Computed values

At the r²SCAN level, ordered Mg2Si0.5Ge0.5 (No. 166) shows an energy of formation of -0.3 eV per atom.

According to HSE, PtNi2Cu3 (No. 187) has an elastic constant C33 of 282.6 GPa, an elastic constant C44 of 49.30 GPa, a Poisson's ratio (Hill average) of 0.330, a longitudinal speed of sound in a polycrystal of 4.835 km/s, a transverse speed of sound in a polycrystal of 2.435 km/s and an elastic Debye temperature of 352.9 K.

At the HSE level, SrCd2GeSi (No. 42) shows a calculated band gap of 0.0 eV.

At the HSE level, AuIn (P63/mmc) shows a volume of 23 Å³ per atom.

At the PET-MAD-S 1.6 (machine-learned potential) level, magnesium telluride (No. 216) (uniaxial [001] strain of +1%) shows a volume of 34 Å³ per atom. Measurements on unstrained MgTe (P63mc) find a volume of 33.00 Å³/atom (diffraction).

At the r²SCAN level, germanium disulfide (No. 43) (remark: without LO-TO splitting) shows a top optical phonon of 433 cm⁻¹.

At the r²SCAN level, β-BaHfP2O8 (+1.5% equibiaxial strain in (0001)) shows a volume of 15 Å³ per atom.

According to MACE-MPA-0 (machine-learned potential), La2NiCu (No. 38) has a shear modulus (Hill average) of 13.65 GPa, a Young's modulus (Hill average) of 37.18 GPa, a Poisson's ratio (Hill average) of 0.362, a longitudinal speed of sound in a polycrystal of 3.027 km/s, a transverse speed of sound in a polycrystal of 1.407 km/s and an elastic Debye temperature of 163.3 K.

According to r2SCAN+D4, ordered InAs0.4Sb0.6 (No. 160) (+1.5% equibiaxial strain in (11-20)) has an energy relative to the unstrained cell of 4.076 meV/atom and a mean in-plane stress, positive in tension of 1.376 GPa.

At the HSE level, RbCrS2 (No. 160) ((10-10)-plane biaxial strain: +2%, cell clamped out of plane) shows a lowest optical phonon at the zone centre (negative if imaginary) of 74.32 cm⁻¹.

According to r²SCAN, CdSn3Se4 (No. 123) has a calculated band gap of 0.0 eV.

According to LDA (VWN), Mn2FeAl (No. 123) (lattice fixed to that of Mn2FeGa) has a net moment of 1.3 μB per atom.